First-principles data

Th2Ta6O19 (space group P63/mcm); DFT (r2SCAN); cell volume per atom 13 Å3/atom
BaAgAuTe2 (space group Pnma); r2SCAN+rVV10; cell volume per atom 29 Å3/atom
LaMg2TaO6 (space group P2_1); DFT (r2SCAN); cell volume per atom 12 Å3/atom
orthorhombic samarium orthoaluminate; hybrid DFT (HSE06); cell volume per atom 10 Å3/atom; vs observed: volume = 10.46 Å³/atom (diffraction)
strontium iodate (Sr(IO3)2) (space group C2/c); DFT (r2SCAN); cell volume per atom 18 Å3/atom; vs observed: Sr(IO3)2 (P-1): volume = 16.06 Å³/atom (296 K, diffraction)
Sr2MnCuSi2 (space group P4/nmm); DFT (r2SCAN); cell volume per atom 23 Å3/atom
Ga5As3Te3 (space group Pmm2); r2SCAN+rVV10; cell volume per atom 26 Å3/atom
CsPd2AuSe4 (space group C2/m); HSEsol; cell volume per atom 30 Å3/atom
silver trifluoride (AgF3) (space group R-3c); hybrid DFT (HSE06); cell volume per atom 15 Å3/atom
Na2MnO3 (space group C2/m); DFT (PBE); cell volume per atom 11 Å3/atom
CoRuO4 (space group Cmmm); r2SCAN+U; cell volume per atom 10 Å3/atom
SrBi2O6 (space group P-31m); hybrid DFT (HSE06); cell volume per atom 16 Å3/atom; vs observed: volume = 15.77 Å³/atom (diffraction)
KTa2Se6 (space group C2/m); DFT (r2SCAN); cell volume per atom 27 Å3/atom
Bi2Hg3Te6 (space group P31m); r2SCAN+D4; cell volume per atom 34 Å3/atom
CaEu4N3 (space group R3m); DFT (r2SCAN); cell volume per atom 23 Å3/atom
cubic perovskite CsYbF3 (space group Pm-3m); DFT (PBE); cell volume per atom 20 Å3/atom